[Tersoff (force field)] ordered Ge₀.₆₂₅Si₀.₃₇₅ [P3m1, No. 156], -0.8% [11-20] uniaxial strain (remark: without LO-TO splitting): highest phonon wavenumber at q = 0 (without LO–TO splitting) = 503 cm^-1
[PBE+D3(BJ)] trigonal Se [P3₂21, No. 154], under biaxial strain of -1.6% in the (0001) plane (remark: without LO-TO splitting): highest phonon wavenumber at q = 0 (without LO–TO splitting) = 200 cm^-1; vs experimental value: unstrained Se (trigonal, P3121): highest zone-centre phonon = 29.5 meV (A1 mode, Raman)
[DFT-PBE] Ga-Al compound GaAl₂ [I4/mmm, No. 139], at 7.5 GPa (remark: without LO-TO splitting): highest phonon wavenumber at q = 0 (without LO–TO splitting) = 325 cm^-1
[DFT-PBEsol] ordered Zr₀.₅Hf₀.₅O₂ [P4/mmm, No. 123] (remark: without LO-TO splitting): highest phonon wavenumber at q = 0 (without LO–TO splitting) = 684 cm^-1
[MACE-MPA-0 (machine-learned potential)] strontium lead hafnium oxide SrPbHf₂O₆ [Pmm2, No. 25] (remark: without LO-TO splitting): highest phonon wavenumber at q = 0 (without LO–TO splitting) = 752 cm^-1
[rev-vdW-DF2] TiSiTe₂ [Pmm2, No. 25] (remark: without LO-TO splitting): highest phonon wavenumber at q = 0 (without LO–TO splitting) = 264 cm^-1
[DFT-PBE] ordered InP₀.₅Sb₀.₅ [P3m1, No. 156] (remark: without LO-TO splitting): highest phonon wavenumber at q = 0 (without LO–TO splitting) = 279 cm^-1
[DFT (r2SCAN)] ordered Hf₀.₅Zr₀.₅Se₂, atomically thin sheet, uniaxial Δa/a_0 = +3%, with a the shortest lattice vector (remark: without LO-TO splitting): highest phonon wavenumber at q = 0 (without LO–TO splitting) = 243 cm^-1
[PET-OMat-S (machine-learned potential)] α-GeTe [R3m, No. 160], under biaxial strain of +1.6% in the (11-20) plane (remark: without LO-TO splitting): highest phonon wavenumber at q = 0 (without LO–TO splitting) = 152 cm^-1; vs experimental value: unstrained GeTe (rhombohedral, R3m): highest zone-centre phonon = 122 cm⁻¹ (A1 mode, Raman)
[DFT (r2SCAN)] cesium gold sulfide Cs₄Au₆S₅ [P31m, No. 157] (remark: without LO-TO splitting): highest phonon wavenumber at q = 0 (without LO–TO splitting) = 350 cm^-1
[PET-OMat-S (machine-learned potential)] Mn₃Co₃AsP₂ [P-62m, No. 189] (remark: without LO-TO splitting): highest phonon wavenumber at q = 0 (without LO–TO splitting) = 401 cm^-1
[DFT (LDA)] ordered In₀.₅Al₀.₅N [P3m1, No. 156], +2% (0001) biaxial strain, out-of-plane dimension fixed (remark: without LO-TO splitting): highest phonon wavenumber at q = 0 (without LO–TO splitting) = 687 cm^-1
[DFT-PBEsol] potassium sulfide KS [P-62m, No. 189] (remark: without LO-TO splitting): highest phonon wavenumber at q = 0 (without LO–TO splitting) = 477 cm^-1
[DFT (r2SCAN)] thorium iridium silicide ThIr₂Si₂ [P4/nmm, No. 129], under biaxial strain of +1.5% in the (001) plane (remark: without LO-TO splitting): highest phonon wavenumber at q = 0 (without LO–TO splitting) = 435 cm^-1
[MACE-MPA-0 (machine-learned potential)] CuGaOS [P3m1, No. 156] (remark: without LO-TO splitting): highest phonon wavenumber at q = 0 (without LO–TO splitting) = 376 cm^-1
[DFT-PBE] galena (PbS), +0.75% [001] uniaxial strain (remark: without LO-TO splitting): highest phonon wavenumber at q = 0 (without LO–TO splitting) = 58 cm^-1; vs experimental value: unstrained PbS (Fm-3m): highest zone-centre phonon = 65 cm⁻¹ (at 300 K)
[DFT (r2SCAN)] scandium nitride ScN [P6₃/mmc, No. 194] (remark: without LO-TO splitting): highest phonon wavenumber at q = 0 (without LO–TO splitting) = 520 cm^-1; vs experimental value: ScN (Fm-3m): highest zone-centre phonon = 340.7 cm⁻¹ (film, spectroscopic ellipsometry)
[DFT-PBEsol] L12 AuCu₃ [Pm-3m, No. 221], +2% [001] uniaxial strain (remark: without LO-TO splitting): highest phonon wavenumber at q = 0 (without LO–TO splitting) = 225 cm^-1
[CHGNet 0.3.0 (machine-learned potential)] lanthanum titanium manganese oxide La₂TiMnO₆ [P4/mmm, No. 123] (remark: without LO-TO splitting): highest phonon wavenumber at q = 0 (without LO–TO splitting) = 700 cm^-1
[DFT-PBE] ordered InP₀.₂₅As₀.₇₅ [P3m1, No. 156] (remark: without LO-TO splitting): highest phonon wavenumber at q = 0 (without LO–TO splitting) = 294 cm^-1
[PET-MAD-S 1.6 (machine-learned potential)] titanium tin oxide TiSn₃O₈ [Immm, No. 71], -4.5% strain along the [100] axis, no transverse cell relaxation (remark: without LO-TO splitting): highest phonon wavenumber at q = 0 (without LO–TO splitting) = 825 cm^-1
[MACE-MPA-0 (machine-learned potential)] potassium yttrium tin oxide KYSn₂O₆ [P4/mmm, No. 123] (remark: without LO-TO splitting): highest phonon wavenumber at q = 0 (without LO–TO splitting) = 740 cm^-1
[MACE-MPA-0 (machine-learned potential)] LiAgGeO₃ [Pmm2, No. 25] (remark: without LO-TO splitting): highest phonon wavenumber at q = 0 (without LO–TO splitting) = 805 cm^-1
[MACE-MPA-0 (machine-learned potential)] akimotoite (MgSiO₃), under biaxial strain of +1.5% in the (0001) plane (remark: without LO-TO splitting): highest phonon wavenumber at q = 0 (without LO–TO splitting) = 736 cm^-1; vs experimental value: unstrained MgSiO3 (R-3): highest zone-centre phonon = 802 cm⁻¹ (powder, 293 K, Raman spectroscopy)